Within r²SCAN, the 193Ir Mössbauer spectrum of La2RhIrSn4 (Amm2) is found to have a Mössbauer quadrupole splitting of iridium of -0.23 mm/s, an EFG V_zz (Ir) of -1.42 ×10²¹ V/m² and an Ir-site field-gradient asymmetry parameter of 0.44.
Cs4O5Ru (C2, monoclinic) was studied in r²SCAN, where its electron density-of-states effective mass equals 17 m0, its electron effective density of states (Nc) at 300 K equals 1.7e+21 cm^-3, its splitting between the lowest CB and the next like-spin CB equals 0.02 eV, its effective mass of a hole (m*_h) equals 17 m0, its m_h* (DOS) equals 10 m0 and its 300 K effective density of valence-band states N_V equals 8e+20 cm^-3.
Within r²SCAN+SOC, Bi2Ge3Te6 (R-3m, rhombohedral) (remark: The undoped crystal's own electrons and holes change the coefficient by 10 μV/K or more up to 10¹⁸ per cm³ at 300 K, up to 10²⁰ at 600 K and up to 10²⁰ at 900 K, and the second set's often at heavier doping and lower temperature too. Those values hang on the gap, and on giving electrons and holes the same relaxation time. r2SCAN usually makes a gap too narrow. HSE06 gives these bands a gap of 0.19 eV) is found to have an intrinsic σ/τ along c at 300 K of 0.084 ×10¹⁸ per Ω m s, an intrinsic σ/τ along c at 600 K of 0.97 ×10¹⁸ per Ω m s and an intrinsic σ/τ along c at 900 K of 2.5 ×10¹⁸ per Ω m s.
Ca2CoIrO6 (P21/c, monoclinic) was studied in r²SCAN, where its antiferromagnetic-to-paramagnetic transition temperature equals 95 K, its molecular-field ordering temperature equals 176 K and its Curie–Weiss θ equals -25 K.
The 197Au nuclear gamma resonance (NGR) spectrum of AuF5Pd (C2/c, monoclinic) was studied in r²SCAN, where its Mössbauer quadrupole splitting of gold equals -1.27 mm/s, its EFG V_zz (Au) equals -10.8 ×10²¹ V/m² and its Au-site field-gradient asymmetry parameter equals 0.83.
Within r²SCAN, IrNa2O6Pa (C2/m, monoclinic) is found to have a N(E_F) with SOC of 0.18 per eV per atom.
NiGa2Te4 (P1) was studied in r²SCAN+rVV10, where its root-mean-square displacement of tellurium atoms along a at 298 K equals 0.116 Å, its b-axis RMS displacement of Te at 298 K equals 0.112 Å and its rms thermal displacement of Te atoms parallel to c at 298 K equals 0.112 Å.
Within revTPSS, cubic AgCl6Cs2Sb is found to have a unit-cell parameter a of 10.743 Å. In the lab, it shows a = 10.664 Å (single crystal, 213 K, single-crystal X-ray diffraction).
Within r²SCAN+rVV10, Br6PaSe4 (P-1, triclinic) is found to have a computed bandgap energy of 0.49 eV.
Within r²SCAN with HSE06 band edges, lanthanum on the barium site in Al10B12Ba8O41 (P-1, triclinic) (most favourable growth environment for this defect, position 2i, (x, y, z) = (0.3, 0.93, 0.85)) (remark: further charges may be stable) is found to have an E_form at the VBM (q = +1) of -3.51 eV, an E_form at the VBM (q = -1) of 7.61 eV and an E_form at the VBM (q = -2) of 14.09 eV.
Within G0W0@HSE06, BaCuFS (P4/nmm, tetragonal) (geometry: r2SCAN) is found to have a computed bandgap energy of 3.55 eV. Experimentally, it has a band gap of 3.2 eV (298 K, bulk sample, undoped).
Within r²SCAN+SOC, electrons in rhombohedral Bi2Se3 (R-3m) (remark: The undoped crystal's own electrons and holes change the coefficient by 10 μV/K or more up to 10¹⁸ per cm³ at 300 K, up to 10¹⁹ at 600 K and up to 10¹⁹ at 900 K, and the second set's often at heavier doping and lower temperature too. Those values hang on the gap, and on giving electrons and holes the same relaxation time. r2SCAN usually makes a gap too narrow. HSE06 gives these bands a gap of 0.09 eV) is found to have a thermopower S with 1e+18 carriers/cm³ at 600 K of -54 μV/K.
Al5As3Se3 (Pmm2, orthorhombic) was studied in r²SCAN, where its root-mean-square displacement of selenium atoms along a at 298 K equals 0.114 Å, its b-axis RMS displacement of Se at 298 K equals 0.097 Å and its rms thermal displacement of Se atoms parallel to c at 298 K equals 0.101 Å.
EuCo2P2 (I4/mmm) was studied in r²SCAN+U, where its Curie–Weiss θ equals 56 K. Measurements on EuCo2P2 (I4/mmm) find a Curie-Weiss temperature of 20 K.
Within r²SCAN, Ni3Ir2 (R-3m) is found to have a width of the hyperbolic region of 0.00 eV.
Within HSE, interstitial H in diamond-cubic Ge (Fd-3m) is found to have a (+1/-1) transition level above the valence band of 0.47 eV.